DFT results

With DFT (r2SCAN), we obtain for Ba3YRhO6 (R-3c) an elastic constant C11 of 173 GPa, an elastic constant C12 of 77.2 GPa, an elastic constant C13 of 63.4 GPa, an elastic constant C33 of 236 GPa, an elastic constant C44 of 52.5 GPa and an elastic constant C14 of 6.0 GPa.

Experiment gives GaSb (F-43m) a C11 of 90.89 GPa (zinc blende), a C12 of 40.2 GPa (300 K) and a C44 of 43.3 GPa (single crystal, 298 K, adiabatic). Calculations on zinc-blende gallium antimonide (F-43m) with r²SCAN+rVV10 yield an elastic constant C11 of 88.6 GPa, an elastic constant C12 of 39.6 GPa and an elastic constant C44 of 44.2 GPa.